{"compound": "AgCoAl", "space_group": "R3m", "method": "DFT-PBEsol", "volume per atom [A^3/atom]": 13.8}
{"compound": "Al2GaN3", "space_group": "#8", "system": "(001) in-plane biaxial strain of +1%", "method": "HSE06@PBE", "calculated E_gap [eV]": 4.33, "experimental value": "Al2GaN3 (alloy, P63mc): band gap 4.87 eV (film, optical transmittance and reflectance)"}
{"compound": "In4AlAs5", "space_group": "Cm", "system": "+1.5% uniaxial strain along [010]", "method": "DFT-PBEsol", "volume per atom [A^3/atom]": 27.2}
{"compound": "tetragonal rutile tin dioxide", "system": "(001) in-plane biaxial strain of +1%", "method": "DFT-PBE", "out-of-plane strain normal to (001) [%]": -0.657}